1. Ga2SiTe (#122): r²SCANh atomic volume 25.7 Å³ per atom
2. TiGeSb (#129), temperature: 1600: PET-MAD, by classical dynamics average coefficient of linear thermal expansion between 300 K and 1600 K from MD simulations using a universal machine-learning potential 16.5 ppm/°C
3. Ba8AuTa7O16N8 (P4mm): HSE computed band-gap energy 0.88 eV
4. Ti3Nb2B6 (#65), interstitial phosphorus atom (P_i): r²SCAN Δμ_tot of the cell upon incorporation of a single P atom 0.00 μB
5. WCo (#194), (0001) slab, NM calculation: GGA-PBEsol workfunction 4.73 eV
6. Bi3InTa4O16 (#1), (001) slab: band alignment in G0W0 (on r²SCAN's bands) (remark: from the mean of two faces 0.4 eV apart) ionization energy (G0W0) 6.87 eV, depth of the G0W0 quasiparticle conduction band edge below the vacuum level 2.40 eV, G0W0 valence band offset (hole barrier) from CdTe at the most stable surface 0.58 eV, G0W0 limiting barrier height from CdTe 0.58 eV, G0W0 conduction band offset relative to CdTe for the most stable surface 2.09 eV
7. Cu2MgSn3S8 (R-3m), no spin: r²SCAN+rVV10 mass density 4.52 g/cm3, E_coh 3.88 eV atom⁻¹; vs experiment: Cu2MgSn3S8 (cubic, Fd-3m): density = 4.49 g/cm³ (powder, calculated from X-ray cell)
8. KPd4Se2 (#65): r²SCAN computed band-gap energy 0.00 eV
9. Sc4TaRu5 (P4/mmm): r²SCAN+rVV10 B0 177 GPa
10. sulvanite-type Cu3NbTe4: HSEsol ΔEf -0.40 eV atom⁻¹
11. La3AsS3 (#198): r²SCAN total magnetic moment per atom 0.00 μB/atom
12. Zr2Ni2In (#127), (111) slab, NM calculation: r²SCAN workfunction 3.89 eV
13. Ba3PbBr4F4 (#99): HSE06+D3 atomic volume 23.7 Å³ per atom
14. cubic Laves phase YAl2: r²SCAN mass density 3.92 g/cm3, decomposition energy ΔEd (compound minus competing phases) -93 meV per atom, E_coh 4.35 eV atom⁻¹, density of states at the Fermi energy 0.60 per eV per atom; vs experiment: density = 3.933 g/cm³ (X-ray density)
15. InS (#194), (0001) slab: r²SCAN+rVV10 surface energy σ 0.13 J/m^2
16. Ge3TeSe2 (#164): GGA-PBEsol surface area fraction of the dominant form on the equilibrium crystal shape 85 %, equilibrium crystal shape (ECS) elongation 1
17. CrTiO3(OH) (#26): r²SCAN+U B0 133 GPa
18. BaCuBi (#194), compare: mixture: LDA volume V calculated within the local density approximation (LDA) 28.58 Å³ per atom, LDA formation energy -0.568 eV atom⁻¹; vs experiment: volume = 30.43 Å³/atom (diffraction)
19. Hf3Al2N (#213), (211) slab: r²SCAN workfunction 3.52 eV
20. Ca5Ti2N6 (#15): r²SCAN atomic volume 16.0 Å³ per atom
21. ordered Sc1.5Al0.5N (#194): GGA-PBEsol total magnetic moment per atom 0.00 μB/atom
22. Cs2PbO2 (#2): HSE atomic volume 29.6 Å³ per atom
23. Ba24MoTe15O72 (#156): HSE computed band gap including spin-orbit coupling 4.48 eV
24. LaGaTe2 (Pmc21), (120) surface: r²SCAN+rVV10 surface energy σ 0.43 J/m^2
25. Hf3Ti2Ge3 (#193): r²SCAN atomic volume 17.6 Å³ per atom
26. Ga2Ti7O6 (#12): r²SCAN ΔEf -2.35 eV atom⁻¹
27. Cs4SiTe4 (#218): r²SCAN+rVV10 total magnetic moment per atom 0.00 μB/atom
28. ZnBeO2 (#122): DD-r²SCANH with spin-orbit coupling computed band-gap energy 6.04 eV
29. SrMg8Ga4 (I4/mmm): r²SCAN G-modulus 28 GPa, E-modulus 70 GPa
30. ordered Cd0.25Zn0.75O (#31): r²SCAN atomic volume 12.8 Å³ per atom
31. PbIn2O5 (#62), NM calculation: r²SCAN ΔEf -1.43 eV atom⁻¹
32. Bi3AsTe6 (#160): HSE06+D3 computed band-gap energy 0.45 eV